Simulation summary

TbMnN2 (P4/mmm) by r2SCAN → formation energy from the elements -1.18 eV atom⁻¹
antiperovskite Ti3AlN by r2SCAN+rVV10 → formation energy from the elements -1.06 eV atom⁻¹
Ni2In-type MnNiGa by r2SCAN → formation energy from the elements -0.37 eV atom⁻¹
rhombohedral Sb2Te3 (R-3m) by r2SCAN+rVV10 → formation energy from the elements -0.13 eV atom⁻¹ [experiment: formation enthalpy = -56.5 kJ/mol (rhombohedral, 298 K)]
LiMg4GaP4 (C2/m) by LAK → formation energy from the elements -0.69 eV atom⁻¹
TlPaO4 (P4/nbm) by PBEsol → formation energy from the elements -2.38 eV atom⁻¹
MoCoP2 (P6_3/mmc) by PBEsol → formation energy from the elements -0.74 eV atom⁻¹
RbBrF6 (R-3) by r2SCAN → formation energy from the elements -1.58 eV atom⁻¹
Cs2Pb2Si4O11 (C2/m) by r2SCAN → formation energy from the elements -2.53 eV atom⁻¹
Ti2NH2 (P-3m1) by r2SCAN → formation energy from the elements -1.13 eV atom⁻¹
BaSi2O4(OH)2·2H2O (P21/c) by r2SCAN → formation energy from the elements -2.05 eV atom⁻¹
KRh2P2 (I4/mmm) by r2SCAN → formation energy from the elements -0.85 eV atom⁻¹
α-GaO(OH) by r2SCAN+rVV10 → formation energy from the elements -1.78 eV atom⁻¹ [experiment: formation enthalpy = -705.1 kJ/mol (powder, from solubility measurements and heat-capacity entropy)]
Li6PCl3 (P-6m2) by r2SCAN → formation energy from the elements -1.50 eV atom⁻¹
Sn5S2Br6 (C2/m) by r2SCAN+rVV10 → formation energy from the elements -0.72 eV atom⁻¹
Li4CaSn4Te7 (P21/m) by r2SCAN+rVV10 → formation energy from the elements -0.79 eV atom⁻¹
CsCl2F (P4/mmm) by r2SCAN+rVV10 → formation energy from the elements -1.62 eV atom⁻¹
KBaTiTaO6 (R3m) by r2SCAN → formation energy from the elements -3.16 eV atom⁻¹
Pd5Cu2In (P4/mmm) by r2SCAN → formation energy from the elements -0.30 eV atom⁻¹
Na2NiF5 (P4/m) by r2SCAN+U → formation energy from the elements -2.43 eV atom⁻¹
Li5PSe4Cl2 (Amm2) by r2SCAN → formation energy from the elements -1.29 eV atom⁻¹
ZrRuRhCu (F-43m) by LDA → formation energy from the elements -0.26 eV atom⁻¹
AcAu (Pm-3m) by r2SCAN → formation energy from the elements -0.84 eV atom⁻¹
Na5BaHg2 (P4/mmm) by r2SCAN+rVV10 → formation energy from the elements -0.20 eV atom⁻¹